{"formula": "lutetium gallium aluminum oxide (LuGa2AlO6)", "sg": "#8", "xc": "SevenNet-l3i5+D3(BJ) (machine-learned potential)", "remark": "doubtful: it relaxed to a cell whose proportions differ from the given one's by over 8%", "B_0 [GPa]": 141}
{"formula": "cesium potassium fluoride (CsKF2)", "sg": "#166", "case": "with the lattice vectors of CsAgF2", "xc": "DFT-PBE", "⟨d_NN⟩ [Å]": 2.703, "average distance from the K site to its 6 nearest neighbors [Å]": 2.645}
{"formula": "scandium molybdenum aluminum carbide (Sc2Mo4Al3C3)", "sg": "#63", "case": "+1.6% biaxial strain parallel to (001)", "xc": "DFT-PBE", "volume per atom [Å^3/atom]": 14.6}
{"formula": "Si5C3Ge2", "sg": "#119", "xc": "WC", "remark": "doubtful: the k-mesh, or the interpolation on it, may be too coarse", "density of states within about 0.2 eV of the Fermi energy [states/eV per atom]": 0.161}
{"formula": "tungsten vanadium selenide (WVSe4)", "sg": "#65", "xc": "DFT-PBE", "remark": "without LO-TO splitting", "ω_max(Γ) [cm^-1]": 288}
{"formula": "HfSi2O6", "sg": "C222", "xc": "DFT-PBE", "remark": "doubtful", "hole effective mass (harmonic mean over directions) [m0]": 1.910}
{"formula": "ZrWPBr", "sg": "#25", "xc": "DFT-PBE", "D_calc [g/cm³]": 6.450, "⟨d_NN⟩ [Å]": 2.613, "unit-cell parameter a [Å]": 3.386, "lattice constant b [Å]": 3.529, "cell length c [Å]": 8.315, "average distance from the W site to its 4 nearest neighbors [Å]": 2.470}
{"formula": "alpha-magnesium chloride", "case": "+2% biaxial strain parallel to (0001)", "experiment": "unstrained MgCl2 (R-3m): band gap = 7.5 eV (estimated from Cl K X-ray emission and absorption spectra)", "xc": "GW (G0W0@PBE)", "theoretical energy gap [eV]": 7.85}